Crystal, Space group, Case, Method, Remark, Result, experiment
Cs5HF4, I4/m, "neutral vacancy on the cesium sublattice (next to 4 F and 2 H), 30-atom simulation cell", DFT (r2SCAN), -, computed largest gap near EF 3.956 eV; computed E_LUMO − E_HOMO 0.193 eV, -
OsAl, Pm-3m, -, r²SCAN+rVV10, -, computed band gap Eg 0.00 eV, "band gap 0 eV (a metal, no gap)"
Nb8Ni3Pt, I4mm, -, DFT (r2SCAN), -, ΔHf -0.18 eV atom⁻¹, -
barium orthostannate, Ama2, -, DFT (r2SCAN), -, ΔHf -2.48 eV atom⁻¹, -
SnSi5Ge8, Cm, -, DFT-PBEsol, doubtful: the gap is so narrow that the bands may be inverted, harmonic average of the effective mass of holes over crystal directions 0.108 m₀, -
In2AlAsSb2, P3m1, "neutral Al-on-Sb antisite (site 3 of 4), 36-atom cell, from the pure elements", hybrid DFT (HSE06), doubtful: it includes the strain energy of another functional's geometry, defect formation enthalpy ΔHf 2.69 eV, -
Li2TeCl6, P-31m, "sheet, 3 layers", vdW-DF3-opt1, -, conduction band minimum below the vacuum level 4.51 eV, -
MgGaSnN3, Cc, "neutral gallium-on-tin antisite defect, 36-site supercell, all Δμ = 0 relative to the elemental phases", r²SCAN+D3(BJ)-ATM+SOC, doubtful: it includes the strain energy of another functional's geometry, defect formation enthalpy ΔHf 0.73 eV, -
Fe2AlB2 MAB phase, -, -, optB88-vdW, -, "near-Fermi-level density of states (DOS, window half-width ≈ 0.4 eV) 0.487 states/eV per atom; spin polarization around the Fermi energy -3.14 %; maximum site-projected spin moment 1.211 μB", "ordered moment 1.4 μB (orthorhombic AlFe2B2 type, for Fe, neutron powder diffraction)"
alpha-CuI2O6, -, -, DFT (r2SCAN), -, computed largest gap near EF 1.377 eV; computed E_LUMO − E_HOMO 1.314 eV, -
Hg2Zn3S2Te3, Imm2, -, SevenNet-0 (machine-learned potential), -, average volume per atom 28.2 Å³ per atom, -
CaMg6Zn6, P6/mmm, -, DFT-PBEsol, without LO-TO splitting, highest phonon wavenumber at q = 0 (without LO–TO splitting) 272 cm^-1, -